| Crystal | Symmetry | Case | Method | Calculated electronic band gap [eV] | experiment |
|---|---|---|---|---|---|
| LiIn2SbTe2 | I-4m2 | - | GLLB-SC | 0.97 | - |
| In$_{3}$AlP$_{2}$ | Ibam, #72 | - | HLE17 | 0.00 | - |
| HfZrS$_{2}$Se$_{2}$ | Cm, #8 | uniaxial strain ∥ [010]: +1% | MN12-SX | 1.54 | - |
| Mg$_{3}$CdO$_{4}$ | P4/nmm, #129 | in the Mg$_{3}$ZnO$_{4}$ lattice | DFT-HSE06 | 3.24 | - |
| InGa$_{5}$Sb$_{6}$ | Pmm2, #25 | - | DFT-HSE06 | 0.59 | - |
| YInNb$_{2}$O$_{8}$ | P2, #3 | - | DFT-HSE06 | 4.81 | - |
| K$_{2}$ScH$_{5}$ | P4/mmm, #123 | - | DFT-HSE06 | 3.65 | - |
| indium oxide | Pbcn, #60 | +1.5% axial strain along [010] at fixed cross-section | GW (G₀W₀@PBE) | 1.71 | unstrained In2O3 (Ia-3): band gap = 2.61 eV |
| SnGeO$_{4}$ | Pmn2$_{1}$, #31 | - | DD-RSH-CAM | 4.52 | - |
| Co$_{3}$Al | Pm$\bar{3}$m, #221 | - | OFR2 | 0.00 | - |
| PbZn$_{4}$S$_{3}$Se$_{2}$ | C2/m, #12 | - | GW (G₀W₀@r2SCAN) | 0.76 | - |
| Ti$_{2}$FeIr$_{2}$PdAl$_{2}$ | P$\bar{4}$m2, #115 | under biaxial strain of -2% in the (001) plane | AM05 | 0.00 | - |
| In$_{3}$NPSb | P3m1, #156 | - | DFT-HSE06 | 0.00 | - |
| YAuO$_{2}$ | P6$_{3}$/mmc, #194 | - | DFT-HSE06 | 3.65 | - |
| Sc$_{3}$Ru$_{2}$Cu | Cmmm, #65 | - | rev-vdW-DF2 | 0.00 | - |
| YAl$_{3}$Hf$_{2}$N$_{4}$ | Cm, #8 | - | HSEsol | 0.00 | - |
| RbKO | F$\bar{4}$3m, #216 | - | DD-r2SCANH | 4.09 | - |
| BiSbO3 | Pna21 | +1.5% uniaxial strain along [100] | DFT-HSE06 | 3.40 | - |
| SnSi$_{9}$ | Imm2, #44 | - | DFT-HSE06 | 0.76 | - |
| beta-GaSe | P63/mmc | at 1 GPa | DSH | 1.98 | GaSe (P63/mmc) at ambient pressure: band gap = 2.0 eV |
| FeHfSb2 | P-3m1 | - | PBEsol+SOC | 0.00 | - |
| CsKAu$_{2}$Se$_{2}$ | Amm2, #38 | - | DFT-HSE06 | 2.53 | - |
| Ca$_{3}$BN$_{3}$ | P4/mmm, #123 | - | DFT-HSE06 | 1.42 | - |
| CVMo | P2/m | - | OFR2 | 0.00 | CVMo (hexagonal): band gap = 0 eV (a metal, no gap) |